| Formula | Space group | Case | Functional | Remark | Result | observed |
|---|---|---|---|---|---|---|
| (10-10)-oriented intermetallic PdNi3 surface | R-3m, rhombohedral | film thickness 4.4 Å | SOGGA | - | calculated band gap 0.00 eV | - |
| InGa5Al2N2P6 | Cm, monoclinic | - | PET-OMAD-S (machine-learned potential) | - | longitudinal sound speed in the polycrystalline material 5.923 km s⁻¹; transverse sound velocity v_t of the polycrystalline aggregate 3.188 km s⁻¹; Debye temperature from elastic constants 400.5 K | - |
| calcium stannate | P21/c, monoclinic | - | HSE06 | - | calculated largest energy gap near the Fermi level 4.187 eV; calculated HOMO-LUMO energy gap ΔE_HL 4.187 eV | CaSnO3 (Pnma): band gap = 4.4 eV (powder, diffuse reflectance) |
| titanium ditelluride | R-3m, rhombohedral | neutral titanium monovacancy, 36-site supercell, μ_Ti at the Ti-rich limit | r2SCAN+D3(BJ) | - | E_form 4.04 eV | - |
| Ti3Fe2Pd | P4/mmm | (110) surface, 10.1 Å film | HSE06 | - | E_vac − E_F 4.35 eV | - |
| zirconium monotelluride | P-6m2, hexagonal | indium-on-zirconium substitution, 1 in every 18 substituted | OFR2 | - | DOS within ~0.4 eV of E_F 0.368 states/eV per atom | - |
| zirconium titanium tantalum silicide ZrTiTa2Si8 | Pmm2, orthorhombic | lead-on-titanium substitution, 1 in every 4 substituted | HSE06 | doubtful: it includes the strain energy of another functional's geometry | energy of substitution 6.43 eV | - |
| (110)-oriented intermetallic Sr2MgBi2 surface | Cmc21, orthorhombic | film thickness 14.1 Å | optPBE-vdW | - | EA 2.87 eV | - |